First-principles data

[DFT-PBEsol] Ga2BiSbO8 (Immm, orthorhombic), on the lattice of In2BiSbO8: polycrystalline shear modulus in the Voigt-Reuss-Hill approximation = 50.16 GPa, Hill Young's modulus EH = 122.8 GPa, Poisson's ratio from the Hill-averaged bulk and shear moduli = 0.224, polycrystalline longitudinal elastic wave velocity vl = 4.691 km s⁻¹, polycrystalline shear wave velocity = 2.798 km s⁻¹, θD^el = 392.9 K
[optB88-vdW] CS2 (carbon disulfide) (Cmce, orthorhombic): volume = 25.1 Å³/atom
[N12] SrRu2O6 (P-31m, trigonal), -0.75% biaxial strain in the (11-20) plane: volume = 13.4 Å³/atom
[PET-OMat-S (machine-learned potential)] NbNi2Ag3Al2 (P3m1, trigonal) (remark: without LO-TO splitting): highest Γ-point phonon frequency = 295 cm^-1
[PBEsol+DMFT] Bi2VAlO6 (P4/mmm, tetragonal): maximum PM-phase persistent d-shell moment = 1.881 μ_B, maximum instantaneous local moment of a d shell = 2.134 μ_B
[revTPSS] CH3Cl (Cmc2_1, orthorhombic): me* = 0.89 m₀
[EAM (force field)] Co6PdNi (Pmm2): volume = 11.6 Å³/atom
[rMS-RPBEl] Pt2PdSi2 (P4/mbm): near-Fermi-level density of states (DOS, window half-width ≈ 0.2 eV) = 0.136 states/eV per atom
[r2SCAN+D3(BJ)] W2MoSe6 (P-6m2, hexagonal), +0.75% biaxial strain in the (0001) plane: volume = 21.4 Å³/atom
[SevenNet-l3i5 (machine-learned potential)] FeTi2S4 (Fd-3m, cubic) (remark: not the ground state): frequency of the lowest Γ-point optical mode (negative values denote imaginary frequencies) = 48.18 cm^-1
[RPA@PBEsol] YFeNi4 (F-43m, cubic) (remark: doubtful: it includes the strain energy of another functional's geometry): formation energy from the elements = -0.22 eV atom⁻¹
[revPBE0] C2H9N4O4P (Cc, monoclinic): calculated lowest direct bandgap = 7.406 eV
[HSE03] fct CoPt, -1.5% biaxial strain in the (001) plane (remark: doubtful): strain energy per atom = 3.001 meV per atom
[r2SCAN+D3(BJ)] C4H10N4Se2 (P-1, triclinic), at 4 GPa (remark: doubtful: the cell isn't fully relaxed): me* = 1.83 m₀
[BLYP+SOC] Ru2FeNiAl4 (P4mm): near-Fermi-level density of states (DOS, window half-width ≈ 0.2 eV) = 0.685 states/eV per atom, maximum site-projected spin moment = 0.807 μ_B, largest absolute orbital contribution to an atom's magnetic moment = 0.060 μ_B
[rMS-RPBEl] In4AlNSb4 (R3m, rhombohedral): near-Fermi-level density of states (DOS, window half-width ≈ 0.2 eV) = 0.158 states/eV per atom
[DFT-PBEsol] Sc4Ir2Mg (R-3m), on the lattice of Sc4Ir2Zn: calculated energy band gap = 0.00 eV
[DFT-PBEsol] PbHgSe2 (P3m1): harmonic mean of the directional hole effective masses = 0.578 m₀
[DFT-r2SCAN] Sc4CPb2 (I4/mmm, tetragonal): C44 = 30.58 GPa, Poisson's ratio from the Hill-averaged bulk and shear moduli = 0.239, polycrystalline longitudinal elastic wave velocity vl = 4.688 km s⁻¹, polycrystalline shear wave velocity = 2.744 km s⁻¹, θD^el = 325.3 K
[PET-OMAD-S (machine-learned potential)] KHgTlCl6 (P312, trigonal): frequency of the lowest Γ-point optical mode (negative values denote imaginary frequencies) = 24.71 cm^-1
[HLE17] CdLa2MnO6 (R-3, rhombohedral): total magnetic moment per atom = 0.30 μ_B/atom
[MACE-MPA-0 (machine-learned potential)] Mn3Co3Pt2Ni2 (P4mm) (remark: without LO-TO splitting): highest Γ-point phonon frequency = 238 cm^-1
[DFT-HSE06] AuAg2SnBi (P3m1, trigonal), on the lattice of AuIn2SnBi: calculated energy band gap = 0.00 eV
[SevenNet-0 (machine-learned potential)] NbIrCo2 (Amm2): frequency of the lowest Γ-point optical mode (negative values denote imaginary frequencies) = 64.09 cm^-1
[DFT-r2SCAN] CuTaF6 (P4_2/mcm, tetragonal): volume = 12.6 Å³/atom
[PET-OMat-S (machine-learned potential)] Zr3Ni4Ge2Si2 (Immm, orthorhombic): polycrystalline shear modulus in the Voigt-Reuss-Hill approximation = 91.08 GPa, Hill Young's modulus EH = 228.3 GPa, Poisson's ratio from the Hill-averaged bulk and shear moduli = 0.253, polycrystalline longitudinal elastic wave velocity vl = 6.161 km s⁻¹, polycrystalline shear wave velocity = 3.541 km s⁻¹, θD^el = 477.4 K
[r2SCAN+rVV10] Sn4H8N2S2 (C2/c, monoclinic), +1% biaxial strain in the (001) plane: volume = 16.6 Å³/atom
[DFT-HSE06] MgCu2SiSSe3 (Cm, monoclinic), -1.6% biaxial strain in the (001) plane: me* = 0.20 m₀
[PET-OMAD-S (machine-learned potential)] Sc6TeSe (Amm2, orthorhombic), +2% biaxial strain in the (001) plane: strain energy per atom = 6.649 meV per atom, average in-plane stress (σxx + σyy)/2 (tensile > 0) = 2.406 GPa
[DFT-HSE06] TiTe2 (titanium ditelluride) (P6_3mc, hexagonal) (remark: doubtful: it includes the strain energy of another functional's geometry): formation energy from the elements = -0.83 eV atom⁻¹ [experimental value: TiTe2 (P-3m1): formation enthalpy -50.9 kcal/mol]
[DFT (LDA)] Bi6GeTe3Se2 (C2/m, monoclinic): near-Fermi-level density of states (DOS, window half-width ≈ 0.4 eV) = 0.505 states/eV per atom
[rVV10] C8H18N4O6 (P2_1/c, monoclinic), at 1 GPa: volume = 7.7 Å³/atom [experimental value: C8H18N4O6 (P21/c) at ambient pressure: volume 8.67 Å³/atom (100 K, diffraction)]